First-principles data

Crystal	Space group	Case	Functional	Remark	Average volume per atom [Å3/atom]	experiment
ordered Al0.25Ga0.75Te0.75Se0.25	Cm	-	MACE-MPA-0+D3(BJ) (machine-learned potential)	-	27.9	-
intermetallic Cu6Sn	R-3m	-	r2SCAN	-	13.0	-
ReO3-type WO3	-	at 5 GPa	MS-B86bl	-	13.7	WO3 (P21/c) at ambient pressure: volume = 13.22 Å³/atom (diffraction)
intermetallic AuIn2SnBi	P3m1	(0001) in-plane biaxial strain of +3%	LDA	-	26.6	-
niobium chromium carbide (NbCr3C4)	Fmm2	-	r2SCAN	-	9.1	-
magnesium tin sulfide (Mg4Sn3S7)	Imm2	at 2 GPa	r2SCAN	-	20.3	-
Mg2SnCdSe4	C2/m	+1.5% biaxial strain in the (010) plane	r2SCAN	-	23.3	-
ZrB	Pnma	-	r2SCAN	-	13.6	-
AlIn3Br12	C2	+1.6% biaxial strain in the (100) plane	rev-vdW-DF2	-	31.1	-
Co3In2	P-3m1	-	PET-OMat-S (machine-learned potential)	-	16.1	-
Sc4Te3Se	Cmmm	-2.4% uniaxial strain along [100]	PBEsol	-	23.0	-
intermetallic CoNi4Cu3	P2/m	-	HSE06	doubtful	11.8	-
intermetallic Ir5Au	Cmmm	-	PBEsol	-	14.6	-
Sn2Ga3IrScY2	Amm2	-	r2SCAN+D3(BJ)	-	20.7	-
intermetallic Y3Co2Sn3	C2/m	-	MACE-MPA-0 (machine-learned potential)	-	22.4	-
1T-PtS2	-	-	rev-vdW-DF2	-	18.1	volume = 18.26 Å³/atom (diffraction)
RuPt6Ni	P4/mmm	-	PBEsol	-	14.3	-
calcium tin oxide (CaSnO3)	R-3	(0001) in-plane biaxial strain of -3%	r2SCAN	-	13.0	unstrained CaSnO3 (R-3): volume = 13.29 Å³/atom (diffraction)
chalcopyrite CuBSe2	-	-	vdW-DF-cx	-	16.7	-
hafnium titanium iron antimonide (HfTiFe3Sb2)	Cm	R3m atomic arrangement	MACE-MPA-0 (machine-learned potential)	-	15.6	-
intermetallic AgAuAl	Cmcm	-	PBEsol	-	16.0	-
Tl2MnFCl3	Immm	-	r2SCAN	not the ground state	25.0	-
Ga5NP2As2	R3m	-	r2SCAN	-	19.4	-
indium sulfide (InS)	Fm-3m	at 1.5 GPa	PBEsol	-	21.2	InS (Pnnm) at ambient pressure: volume = 23.29 Å³/atom (diffraction)